DFT results

- zinc-blende ZnS, -1.5% axial strain in the [111] direction: PBE volume 20.0 Å³ per atom; vs observed: unstrained ZnS (F-43m): volume = 19.84 Å³/atom (diffraction)
- CdCN2 (R-3m, no. 166): PET-MAD-S 1.6 (machine-learned potential) volume 13.2 Å³ per atom; vs observed: volume = 13.10 Å³/atom (diffraction)